Simulation summary

Rh5Al3 in Cmmm, +1% biaxial strain in the (001) plane, other dimensions held by SCAN+rVV10 => density of states within about 0.2 eV of the Fermi level 0.527 states/eV per atom
MnFeGe (manganese iron germanide) in No. 59, P = 4 GPa by DFT (r2SCAN) => density of states within about 0.2 eV of the Fermi level 0.398 states/eV per atom, spin polarisation near the Fermi level -37.29 %, largest spin moment on one atom 3.260 μB
C3 N3 Ta4 V2 in No. 156 by PET-OMat-S (machine-learned potential) => bulk modulus 315 GPa
CoNi3PbGe in P3m1 by MACE-MPA-0 (machine-learned potential) => volume 14.0 Å³/atom
Cs2Li4WO6 in P-3m1 by DFT-PBEsol (remark: without LO-TO splitting) => highest zone-center phonon 769 cm-1
TaNb2W5 intermetallic in No. 65 by DFT (r2SCAN) => formation energy -0.08 eV/atom
C2 Cl4 N3 P1 in No. 63, P = 0.5 GPa by LC-ωPBE => theoretical smallest direct gap 10.93 eV
Ba2 Br1 K1 O6 in No. 225 by DFT-PBEsol => formation energy -1.51 eV/atom
Fe4Pt3Pd intermetallic in No. 47 by r2SCAN+SOC => theoretical band gap 0.00 eV
AlHfTi2N4 in P2/m by PET-OMat-S (machine-learned potential) => lowest optical phonon at the zone centre (negative if imaginary) 150.3 cm⁻¹
Li2CaPbCl6 (lithium calcium lead chloride) in No. 146, uniaxially strained by -3% along [0001] by hybrid DFT (HSE06) => volume 24.1 Å³/atom
Hg2 S1 Sn1 Te2 in No. 156 by hybrid DFT (HSE06) (remark: doubtful: it includes the strain energy of another functional's geometry) => formation energy -0.22 eV/atom
Na2SiMoN4 in I-4, +4.5% biaxial strain in the (001) plane, other dimensions held by hybrid DFT (HSE06) => mean distance to the nearest neighbour 1.992 Å, shortest distance from Mo to its first shell of neighbours 1.847 Å, longest distance from Mo to its first shell of neighbours 1.847 Å
Ce2 O2 S1 in No. 164, (0001) in-plane biaxial strain of +3% by optB86b-vdW+U => magnetic moment 0.40 μB/atom
ThPb intermetallic in No. 221 by DFT-PBEsol => volume 29.2 Å³/atom [experimental value: ThPb (I41/amd): volume = 29.15 Å³/atom (diffraction)]
Au4Ga3Bi3 intermetallic in No. 156, (0001) in-plane biaxial strain of -0.5% by MACE-MPA-0 (machine-learned potential) => energy relative to the unstrained cell 0.185 meV/atom, mean in-plane stress, positive in tension -0.237 GPa